First-principles data

Q: What does PBEsol give for Cu6InGe (P4/mmm)?
A: The V/N is 12.9 Å^3/atom.

Task: estimate the PBEsol result for Ca4CdSn2 (R-3m) (under 8 GPa pressure).
Answer: electronic DOS in a window of about ±0.2 eV centered on the Fermi energy 0.304 states/eV per atom

Q: What does optB88-vdW give for Nb2CoIrSi2 (P-4m2) (remark: doubtful: it includes the strain energy of another functional's geometry)?
A: The E_f is -0.61 eV per atom.

In the lab, unstrained Zn3P2 (P42/nmc) shows a volume of 18.59 Å³/atom (diffraction).
Q: What does r2SCAN give for α-trizinc diphosphide (P4_2/nmc) (uniaxially strained by +2.4% along [001])?
A: The V/N is 18.4 Å^3/atom.

Q: What does AM05 give for AuBSe2 (I-42d)?
A: The E_f is 0.07 eV per atom.

Q: What does PET-MAD-S 1.6 (machine-learned potential) give for Pd2Cu3 (I4/mmm)?
A: The incompressibility is 153 GPa.

Q: What does PET-OMat-S (machine-learned potential) give for MoCr4In (F-43m) (same cell size and shape as MoCr4Al)?
A: The vL (polycrystal) is 6.746 km/s, the polycrystalline shear wave velocity is 3.449 km/s and the θD^el is 490.4 K.

Task: estimate the r2SCAN result for Hg4SSe2Te (R3m) (+0.75% biaxial strain in the (10-10) plane).
Answer: energy relative to the unstrained structure 0.542 meV/atom and ⟨σ∥⟩ (tension positive) 0.436 GPa